Computed values

| formula | symmetry | system | experiment | theory | remark | result |
|---|---|---|---|---|---|---|
| Hf5ZrC2P2 | Amm2 | +1.5% biaxial strain in the (100) plane | - | hybrid DFT (HSE06) | - | calculated band gap E_g 0.00 eV |
| rock-salt InP | Fm-3m | -1% biaxial strain in the (001) plane | - | GFN1-xTB (tight binding) | - | strain energy 3.430 meV per atom; half-trace of the in-plane stress tensor (compression negative) -2.957 GPa |
| CaMn2Sb2 | P-3m1 | - | ordered moment = 2.8 μB (trigonal CaAl2Si2-type, for Mn, neutron diffraction) | DFT-PBEsol | not the ground state | DOS near E_F (about ±0.2 eV) 1.104 states/eV per atom; spin polarization P close to the Fermi level -39.44 %; maximum local spin moment 2.955 Bohr magnetons |
| Pb2Sn2S3Te | Cm, no. 8 | - | - | DFT (r2SCAN) | - | calculated band gap E_g 0.46 eV |
| TiCu2Al | P4/mmm, no. 123 | P4/mmm chemical order, 67% hetero-pairs | TiCu2Al (Fm-3m): volume = 13.66 Å³/atom (diffraction) | DFT (r2SCAN) | - | volume 13.7 Å³ per atom |
| Hf2TiRuO8 | C2/m | - | - | DFT-PBEsol | - | total magnetic moment per atom 0.17 μ_B/atom |
| Sr2Zn3Al5 | P-4m2, no. 115 | +3% isotropic strain within the (110) plane | - | PET-OMAD-S (machine-learned potential) | - | volume 21.4 Å³ per atom |
| CdHgZn2Te4 | Pm, no. 6 | - | - | Stillinger-Weber (force field) | - | volume 30.9 Å³ per atom |
| UPt2Si2 | I4/mmm, no. 139 | - | - | PET-OMat-S (machine-learned potential) | doubtful: the cell is unstable against strain in DFT | compression modulus 146 GPa |
| PuSi3 | Pm-3m, no. 221 | - | - | DFT (r2SCAN) | not the ground state; doubtful | ν_VRH 0.233; longitudinal sound velocity v_l (polycrystalline) 4.693 km s⁻¹; polycrystalline shear wave velocity 2.770 km s⁻¹; θ_D from elastic constants 360.0 K |
| ScCrO4 | I4_1/amd, no. 141 | without spin polarization | - | DFT (LDA) | doubtful: it includes the strain energy of another functional's geometry | ΔE vs. ferromagnetic start 98.36 meV per Cr atom |
| Ga3In4As4Sb3 | R3m, no. 160 | -2% isotropic strain within the (0001) plane | - | DFT (LDA) | - | calculated band gap E_g 0.00 eV |
| Ti2Nb2CrN5 | R-3m, no. 166 | R-3m chemical order, 29% hetero-pairs | - | DFT (r2SCAN) | - | total magnetic moment per atom 0.26 μ_B/atom |
| HfZrS3Te | P3m1, no. 156 | - | - | r2SCAN+rVV10 | - | D_calc 5.516 g/cm3; mean nearest-neighbour (NN) spacing 2.608 Å; a 3.719 Å; lattice parameter c 12.41 Å; average of the 3 shortest interatomic distances from the Zr site 2.534 Å |
| CsNaZnS2 | C2/c | +1.5% uniaxial strain along [100] | - | DFT (r2SCAN) | - | hole effective mass (harmonic mean over directions) 0.918 m_0; strain energy 0.266 meV per atom; uniaxial stress (tension positive) 0.245 GPa |
| ordered Ga0.5Al0.5Se | P-6m2, no. 187 | -2% isotropic strain within the (0001) plane | - | HSE06+D3 | - | strain along the (0001) plane normal 0.892 % |
| PdAgZnIn | F-43m | - | - | DFT-PBEsol | - | single-crystal elastic constant C44 49.14 GPa; ν_VRH 0.422 |
| In2AgAu3Sn3 | P3m1, no. 156 | - | - | DFT-PBEsol | - | ΔE_f -0.19 eV per atom |
| NbMo3S4Se4 | P-6m2, no. 187 | - | - | GFN1-xTB (tight binding) | doubtful: it relaxed to a cell whose proportions differ from the given one's by over 8%; without LO-TO splitting | highest optical phonon frequency at Γ 396 cm^-1 |
| NaGaW2O8 | P-3m1 | - | - | DFT-PBEsol | - | arithmetic mean of the Voigt and Reuss shear moduli 20.36 GPa; VRH Young's modulus 53.94 GPa; single-crystal elastic constant C11 133.0 GPa; single-crystal elastic constant C12 68.40 GPa; single-crystal elastic constant C13 24.86 GPa |
| CaMnAlIn2 | P4/mmm | on the lattice of BaMnAlIn2 | - | DFT (r2SCAN) | - | spin polarization P close to the Fermi level 23.98 % |
| orthorhombic lanthanum tantalate | - | [100] axis strained uniaxially by -1.5% | - | hybrid DFT (HSE06) | - | calculated minimum direct energy gap 5.156 eV |
| BaCuMnTe3 | P2_1/m, no. 11 | - | - | vdW-DF | - | DOS near E_F (about ±0.4 eV) 0.423 states/eV per atom; spin polarization P close to the Fermi level 76.86 %; maximum local spin moment 3.963 Bohr magnetons |
| Ti4CdAu | Pmmn, no. 59 | - | - | DFT-PBEsol | - | compression modulus 126 GPa |
| CuPt2NiAl4 | Cmmm, no. 65 | - | - | DFT (r2SCAN) | - | a 6.062 Å; b-axis length 11.74 Å; lattice parameter c 3.007 Å; D_calc 9.629 g/cm3; mean nearest-neighbour (NN) spacing 2.552 Å |
| Pb2Hg2S3Te | Amm2 | - | - | DFT (r2SCAN) | - | electron effective mass m* 0.33 m_0 |
| MnFeZn4 | Immm, no. 71 | sheared by +2.25% between the [100] and [001] axes | - | DFT-PBEsol | - | mean nearest-neighbour (NN) spacing 2.459 Å; shortest bond length from Zn to its first coordination sphere 2.377 Å; longest Zn bond length in the first coordination shell 2.748 Å |
| Ta3Cr2Mo4 | P-3m1, no. 164 | [1-100] axis strained uniaxially by +0.75% | - | hybrid DFT (HSE06) | - | calculated band gap E_g 0.00 eV |
| Hf2SSe3 | Fmm2 | - | Hf2SSe3 (alloy, P-3m1): band gap = 1.35 eV (300 K, optical absorption edge) | DFT (LDA) | - | calculated band gap E_g 0.00 eV |
| SrY2S3 | P-3m1, no. 164 | P3m1 chemical order, 17% hetero-pairs | - | WC | doubtful: it includes the strain energy of another functional's geometry | E_rel (reference: P-3m1 ordering, 33% unlike pairs) 7.623 meV per atom |
| Y3TiN | Pm-3m, no. 221 | - | - | N12-SX | - | calculated band gap E_g 0.00 eV |
| LaInS2 | R-3m, no. 166 | - | - | GW (G₀W₀@PBEsol) | - | calculated minimum direct energy gap 2.670 eV |